Q: What does HSE give for Ca2PbBr6 [P-31m]?
A: The mean atomic volume is 34.7 Å³/atom.

Task: estimate the PET-OMat-S (machine-learned potential) result for Cu₂CdTiSe₂Te₂ [Fmm2].
Answer: mean atomic volume 26.6 Å³/atom

Q: What does r²SCAN give for ZrSi2 [P21/m]?
A: The mean atomic volume is 16.8 Å³/atom.
In experiments on ZrSi2 (Cmcm), the volume is 16.79 Å³/atom (diffraction).

Q: What does GGA-PBEsol give for W3MoCr2 [P4/mmm]?
A: The mean atomic volume is 14.2 Å³/atom.

Task: estimate the GGA-PBEsol result for Be₂Mg₄Te₃Se₂S [Cm].
Answer: mean atomic volume 25.3 Å³/atom

Task: estimate the HSE result for Cd2SeS [Pmc21].
Answer: mean atomic volume 27.2 Å³/atom

Task: estimate the GGA-PBEsol result for HfAgCuIn [F-43m].
Answer: mean atomic volume 17.2 Å³/atom

Q: What does PET-OMat-S (machine-learned potential) give for FeCo [Pmma]?
A: The mean atomic volume is 10.1 Å³/atom.
Experimentally, FeCo (Pm-3m) has a volume of 11.66 Å³/atom (diffraction).

Q: What does GGA-PBEsol give for KNaC₂ [Pnma]?
A: The mean atomic volume is 18.8 Å³/atom.

Q: What does r2SCAN+D3(BJ) give for Ti₂VS₄Te₂ [C2/m]?
A: The mean atomic volume is 21.5 Å³/atom.

Task: estimate the HSE result for BaSr₂Pb₂Nb₄O₁₅ [P3m1].
Answer: mean atomic volume 13.6 Å³/atom

Task: estimate the r²SCAN result for MoRhPt [I4mm].
Answer: mean atomic volume 14.7 Å³/atom

Q: What does SevenNet-l3i5 (machine-learned potential) give for Cu₇Al₃ [C2/m]?
A: The mean atomic volume is 12.6 Å³/atom.

Q: What does PET-OMat-S (machine-learned potential) give for BaMnIn₃ [Pm-3m]?
A: The mean atomic volume is 27.3 Å³/atom.

Task: estimate the r2SCAN+rVV10 result for vanadium nitride (VN) [I4₁md].
Answer: mean atomic volume 8.4 Å³/atom
Experiment gives VN (Fm-3m) a volume of 8.82 Å³/atom (293 K, diffraction).

Q: What does EAM (force field) give for WPd₃Cu₂ [P4/mmm] (remark: doubtful: it relaxed to a cell whose proportions differ from the given one's by over 8%)?
A: The mean atomic volume is 14.6 Å³/atom.